DFT results

1. TiWPtAl3 (space group Amm2, No. 38), uniaxial [010] strain of -1%: HISS theoretical band gap 0.00 eV
2. β-MgAgSb (space group P4/nmm): PBEsol theoretical band gap 0.00 eV; vs experimental value: MgAgSb (I-4c2): band gap 0.16 eV (estimate from experiment)
3. SnGe (space group C2/m), at 2 GPa: HSEsol (remark: doubtful) theoretical band gap 0.32 eV
4. TiCu2Al (space group P63/mmc, No. 194): HISS theoretical band gap 0.00 eV
5. MgZnS2 (space group I-42d): LDA theoretical band gap 2.55 eV
6. Sr5Sb2OTe (space group P4/mmm, No. 123), constrained to the Ba5Sb2OTe lattice: HSE06 theoretical band gap 1.62 eV
7. Ag, uniaxial [110] strain of -2%: HSE06 theoretical band gap 0.00 eV; vs experimental value: unstrained Ag (Fm-3m): band gap 0 eV (a metal, no gap)
8. TiV2C2N (space group C2, No. 5): PBEsol (remark: doubtful: it relaxed to a cell whose proportions differ from the given one's by over 8%) theoretical band gap 0.00 eV
9. In6N2AsPSb2 (space group Cm, No. 8): LDA theoretical band gap 0.00 eV
10. LiNbPtCd (space group F-43m): rSCAN theoretical band gap 0.75 eV
11. Sn4S5 (space group I4/m, No. 87), under biaxial strain of +1.2% in the (110) plane: HSE06 theoretical band gap 0.00 eV
12. AlSb (space group F-43m): HSE06 theoretical band gap 1.80 eV; vs experimental value: band gap 1.63 eV (300 K, bulk)
13. GaAlNAs (space group P2221, No. 17): HSE06 theoretical band gap 0.00 eV
14. Na2In3Br2Cl3 (space group Cm, No. 8): r2SCANh+SOC theoretical band gap 2.91 eV
15. Sr2Li2AsPO8 (space group Amm2, No. 38): HSE06 theoretical band gap 5.64 eV
16. Cu4SnSiS6 (space group Cm, No. 8), -3.6% (001) biaxial strain, out-of-plane dimension fixed: TASK theoretical band gap 0.95 eV; vs experimental value: unstrained Cu2Sn0.5Si0.5S3 (alloy, Cc): band gap 1.4 eV
17. AgZn2Ga (space group R3m, No. 160): LDA theoretical band gap 0.00 eV
18. BaMg3S4 (space group P63/mmc, No. 194): BEEF-vdW theoretical band gap 2.13 eV
19. MnTiF6 (space group Fm-3m): HSE06 theoretical band gap 3.98 eV
20. Zr2TaSi2 (space group P4/mbm, No. 127): vdW-DF-cx theoretical band gap 0.00 eV
21. Mg4Hg2Te3S3 (space group P1): PBEsol theoretical band gap 1.04 eV
22. RbBrF6 (space group R-3m), -1.5% biaxial strain in the (10-10) plane: HSE06 theoretical band gap 5.32 eV
23. V4CN3 (space group Pmm2, No. 25), constrained to the Ta4CN3 lattice: PBEsol theoretical band gap 0.00 eV
24. Ba2CrVSO5 (space group I4mm), on the lattice of Ba2CrNbSO5: LAK theoretical band gap 0.81 eV
25. LaIBr2 (space group Cmc21, No. 36): vdW-DF3-opt2 theoretical band gap 2.52 eV
26. SrMgTl2Cl6 (space group R-3): r2SCAN+rVV10+SOC theoretical band gap 4.29 eV
27. Ga5AlN6 (space group Cmmm, No. 65), under biaxial strain of +2% in the (001) plane: LDA theoretical band gap 0.33 eV
28. Rb2LiYBr6 elpasolite (space group Fm-3m, No. 225): WC theoretical band gap 4.02 eV
29. Mg3HgZn4S8 (space group P3m1, No. 156): r2SCAN theoretical band gap 1.61 eV
30. YIrP2 (space group I-4m2, No. 119), constrained to the YNiP2 lattice: LDA theoretical band gap 0.00 eV
31. Ca2CdC3N6 (space group C2/m, No. 12): HSE06 theoretical band gap 4.09 eV
32. Sc5YO9 (space group P3m1): HSE06 theoretical band gap 4.99 eV